Calculations on the (100) Zn<sub>5</sub>S<sub>2</sub>SeTe<sub>2</sub> surface (I-4m2) (4.0 Å film) with hybrid DFT (HSE06) yield an E<sub>vac</sub> − E<sub>CBM</sub> of 3.02 eV.
With PET-OMat-S (machine-learned potential), we obtain for NiCo (P-6m2) a V/N of 10.8 Å3/atom.
With DFT (LDA), we obtain for neutral V<sub>Cu</sub> in Al<sub>2</sub>CuRh<sub>3</sub> (P4/mmm) (24-atom cell, from the pure elements) (remark: doubtful: it includes the strain energy of another functional's geometry) a formation energy of 1.83 eV.
With DFT (r2SCAN), we obtain for neutral V<sub>Ag</sub> (site 2 of 3) in Ag<sub>5</sub>IrSc<sub>6</sub> (Immm) (24-atom cell, from the pure elements) a formation energy of 1.10 eV.
Calculations on neutral V<sub>Mo</sub> (site 4 of 5) in Pt<sub>3</sub>Mo<sub>8</sub>W (P2/m) (24-atom cell, from the pure elements) with MACE-MPA-0 (machine-learned potential) yield a formation energy of 2.01 eV.
With r²SCAN-L, we obtain for Ta4Nb3V (P4/mmm) a DOS within ~0.4 eV of E<sub>F</sub> of 1.445 states/eV per atom.
With DFT (LDA), we obtain for the (010) Ir<sub>2</sub>Mo surface (Cmcm) (14.3 Å film) a DOS within ~0.2 eV of E<sub>F</sub> of 1.009 states/eV per atom.
With hybrid DFT (HSE06), we obtain for a neutral Ta vacancy (6-fold site) in Ti3Ta3C4Si2 (P-3m1) (48-atom cell) a DOS within ~0.4 eV of E<sub>F</sub> of 0.240 states/eV per atom.
With MACE-MPA-0 (machine-learned potential), we obtain for P<sub>As</sub> in Ca<sub>4</sub>NAsTe (Cmcm) (1 in 4) a substitutional energy of 0.29 eV.
With DFT (PBEsol), we obtain for the (100) HgLi<sub>2</sub>SiSe<sub>4</sub> surface (I-42m) (11.4 Å film) an E<sub>vac</sub> − E<sub>CBM</sub> of 3.75 eV.
Calculations on Hg<sub>Zn</sub> (site 2 of 2) in Zn<sub>2</sub>PdBa (R3m) (1 in 16) with DFT (r2SCAN) yield a DOS within ~0.4 eV of E<sub>F</sub> of 0.507 states/eV per atom.
Calculations on NiPdCo (P3m1) with hybrid DFT (HSE06) (remark: doubtful: the cell isn't fully relaxed) yield a DOS within ~0.4 eV of E<sub>F</sub> of 0.443 states/eV per atom, a spin polarization near E<sub>F</sub> of -41.49 % and a max. atomic spin moment m<sub>s</sub> of 2.263 μB.
With r²SCAN+SOC, we obtain for a neutral Ru-on-Ga antisite in Ru2PtGa4 (I4/mmm) (28-atom cell) a DOS within ~0.4 eV of E<sub>F</sub> of 0.488 states/eV per atom.
With DFT (r2SCAN), we obtain for neutral Zn<sub>i</sub> in Zn<sub>2</sub>Pt<sub>2</sub>La (P4/mmm) (30-atom cell) a maximum host-atom displacement Δr<sub>max</sub> of 1.163 Å.
With DFT (r2SCAN), we obtain for manganese aluminium boride MAB phase a cell parameter a of 2.868 Å, a b-axis length of 11.05 Å and a c of 2.813 Å. In experiments on it, a = 2.921, b = 11.071, c = 2.897 Å (single crystal, 296 K, single-crystal X-ray diffraction, on the paper's own axes).
With DFT (PBEsol), we obtain for the (010) Pb<sub>2</sub>CaTe<sub>3</sub> surface (Immm) (6.4 Å film) an E<sub>vac</sub> − E<sub>CBM</sub> of 3.14 eV.